First-principles data

zinc blende InSb by MACE-MPA-0 (machine-learned potential) → volume 36.1 Å³/atom [expt.: volume = 34.12 Å³/atom (diffraction)]
rhombohedral Ge2MgO6Zn (space group R3, no. 146), in the unit cell of MgZnSn2O6 by DFT (PBEsol) → Debye temperature from elastic constants 365.7 K
monoclinic GeO8SiSn2 (space group Pm, no. 6), under biaxial strain of +1.5% in the (001) plane by revTPSS → direction-averaged hole mass m_h (harmonic mean) 1.518 m0
zinc blende SiSn, +1% uniaxial strain parallel to [111] by GFN1-xTB (tight binding) (remark: without LO-TO splitting) → highest Γ-point phonon frequency 359 cm^-1
hexagonal BeP2Sc2Te (space group P-6m2, no. 187), in the unit cell of BeSc2P2Se by r2SCAN meta-GGA → theoretical minimum direct band gap 1.518 eV
trigonal Al2GaN4Y (space group P3m1, no. 156) by WC → direction-averaged hole mass m_h (harmonic mean) 0.849 m0
rhombohedral MgO2Sr (space group R-3m, no. 166) by HSE06@PBE → theoretical minimum direct band gap 5.590 eV
monoclinic C3K2La2O12Si (space group Pm, no. 6), +2.25% biaxial strain in (001), no Poisson relaxation by DFT (PBEsol) → strain energy E_s 3.398 meV per atom, avg. in-plane stress (+ = tension) 2.010 GPa
BN (space group P-6m2), +1% uniaxial strain along [11-20], other dimensions held by rev-vdW-DF2 → strain energy E_s 2.340 meV per atom, σ_uniaxial (tensile > 0) 8.673 GPa
tetragonal Al7CsGeSr (space group P4mm, no. 99) by DFT (PBE) → enthalpy of formation -0.07 eV per atom
orthorhombic CoFe7 (space group Cmmm, no. 65) by SCAN → theoretical VBM–CBM gap 0.00 eV
Ga2Al3P3As2 (space group R3m), +1.5% uniaxial strain along [0001] by MACE-MPA-0 (machine-learned potential) → volume 22.0 Å³/atom